Calculated properties

RuSn2 in I4/mcm, no. 140 was studied in PET-OMat-S (machine-learned potential) (remark: without LO-TO splitting), where its highest-frequency Γ mode without LO–TO splitting equals 216 1/cm.
Al4P3Sb in Amm2 (-1.2% uniaxial strain along [100]) was studied in PBEsol (remark: without LO-TO splitting), where its highest-frequency Γ mode without LO–TO splitting equals 429 1/cm.
Within r2SCAN, MnIrCo4 in F-43m, no. 216 (remark: without LO-TO splitting) is found to have a highest-frequency Γ mode without LO–TO splitting of 396 1/cm.
HfNbInAl in P4mm, no. 99 was studied in HSE06 (remark: without LO-TO splitting), where its highest-frequency Γ mode without LO–TO splitting equals 328 1/cm.
RbLi2YCl6 in R-3, no. 148 was studied in PET-OMAD-S (machine-learned potential) (remark: without LO-TO splitting), where its highest-frequency Γ mode without LO–TO splitting equals 316 1/cm.
Within PBEsol, Ag2TeI4 in I4/m, no. 87 (under biaxial strain of +0.8% in the (100) plane) (remark: without LO-TO splitting) is found to have a highest-frequency Γ mode without LO–TO splitting of 144 1/cm.
K3RbMgAs2 in R3m, no. 160 was studied in PBEsol (remark: without LO-TO splitting), where its highest-frequency Γ mode without LO–TO splitting equals 403 1/cm.
GaAl5P6 in C222 was studied in PBEsol (remark: without LO-TO splitting), where its highest-frequency Γ mode without LO–TO splitting equals 447 1/cm.
Within r2SCAN, CdZn3Se3Te in Pmm2, no. 25 (uniaxial strain ε = +1.2% along [010]) (remark: without LO-TO splitting) is found to have a highest-frequency Γ mode without LO–TO splitting of 218 1/cm.
Within PBEsol+D3, BaSnF4 in Amm2 (remark: without LO-TO splitting) is found to have a highest-frequency Γ mode without LO–TO splitting of 331 1/cm. When BaSnF4 (P4/nmm) is measured, the highest zone-centre phonon is 467 cm⁻¹ (powder, Raman at ambient pressure).
SrThF6 in R-3, no. 148 was studied in SG4 (remark: without LO-TO splitting), where its highest-frequency Γ mode without LO–TO splitting equals 558 1/cm.
NbBTe in R-3m, no. 166 was studied in rVV10 (remark: without LO-TO splitting), where its highest-frequency Γ mode without LO–TO splitting equals 546 1/cm.
Within vdW-DF2, YTi2N3 in P-3m1 (remark: without LO-TO splitting) is found to have a highest-frequency Γ mode without LO–TO splitting of 520 1/cm.
Within HSE06+D3(BJ), tetraphosphorus triselenide in Pnma, no. 62 (remark: without LO-TO splitting) is found to have a highest-frequency Γ mode without LO–TO splitting of 518 1/cm.
Within GFN1-xTB (tight binding), SnSi3 in Pmmn, no. 59 (remark: without LO-TO splitting) is found to have a highest-frequency Γ mode without LO–TO splitting of 489 1/cm.
Within r2SCAN, LaTaO4 in Cmc21 (remark: without LO-TO splitting) is found to have a highest-frequency Γ mode without LO–TO splitting of 828 1/cm. In the lab, LaTaO4 (P21/c) shows a highest zone-centre phonon of 832 cm⁻¹ (polycrystal, 97.5% dense, infrared reflectivity fit).
Within PBEsol, CuInBi in P63mc, no. 186 (remark: without LO-TO splitting) is found to have a highest-frequency Γ mode without LO–TO splitting of 155 1/cm.
Within Stillinger-Weber (force field), CdHg5Te6 in P3m1, no. 156 (uniaxial strain ε = -0.8% along [0001]) (remark: without LO-TO splitting) is found to have a highest-frequency Γ mode without LO–TO splitting of 199 1/cm.
Within r2SCAN, Be2Mg2SeTe3 in P-4m2, no. 115 (remark: without LO-TO splitting) is found to have a highest-frequency Γ mode without LO–TO splitting of 482 1/cm.
ScGaZnO4 in R3m, no. 160 (cell parameters taken from InGaZnO4) was studied in PBEsol (remark: without LO-TO splitting), where its highest-frequency Γ mode without LO–TO splitting equals 613 1/cm.
Within LDA, CdGe2SeTe2 in P3m1 (remark: without LO-TO splitting) is found to have a highest-frequency Γ mode without LO–TO splitting of 171 1/cm.
Within HSEsol, AlTiZnGa in Pmmm, no. 47 (remark: without LO-TO splitting) is found to have a highest-frequency Γ mode without LO–TO splitting of 352 1/cm.
Within r2SCAN+D3(BJ), BiTlSe3 in R3m, no. 160 (remark: without LO-TO splitting) is found to have a highest-frequency Γ mode without LO–TO splitting of 177 1/cm.
MgB2C2 in Pnnm, no. 58 (applied [010]–[001] shear of +5.4%) was studied in r2SCAN (remark: without LO-TO splitting), where its highest-frequency Γ mode without LO–TO splitting equals 1166 1/cm.
Cr2In in I4/mmm, no. 139 was studied in PBEsol (remark: without LO-TO splitting), where its highest-frequency Γ mode without LO–TO splitting equals 353 1/cm.
MgCd3Hg2Te6 in P3m1 was studied in r2SCAN (remark: without LO-TO splitting), where its highest-frequency Γ mode without LO–TO splitting equals 260 1/cm.
MnGa2Al6 in P-62m, no. 189 was studied in PBEsol (remark: without LO-TO splitting), where its highest-frequency Γ mode without LO–TO splitting equals 327 1/cm.
Within PBEsol, CaIrGe2 in R-3m, no. 166 (remark: without LO-TO splitting) is found to have a highest-frequency Γ mode without LO–TO splitting of 222 1/cm.
Within PET-OMat-S (machine-learned potential), Ag2AuSn2 in P3m1, no. 156 (remark: without LO-TO splitting) is found to have a highest-frequency Γ mode without LO–TO splitting of 143 1/cm.
Ga2Al2BAs5 in R3m (+1.5% biaxial strain in the (10-10) plane) was studied in r2SCAN (remark: without LO-TO splitting), where its highest-frequency Γ mode without LO–TO splitting equals 623 1/cm.
TlGe2Sb in I-42d was studied in SevenNet-l3i5 (machine-learned potential) (remark: without LO-TO splitting), where its highest-frequency Γ mode without LO–TO splitting equals 178 1/cm.
Mg4TeSe3 in Pm-3m, no. 221 (under biaxial strain of +1% in the (111) plane) was studied in PBEsol (remark: without LO-TO splitting), where its highest-frequency Γ mode without LO–TO splitting equals 269 1/cm.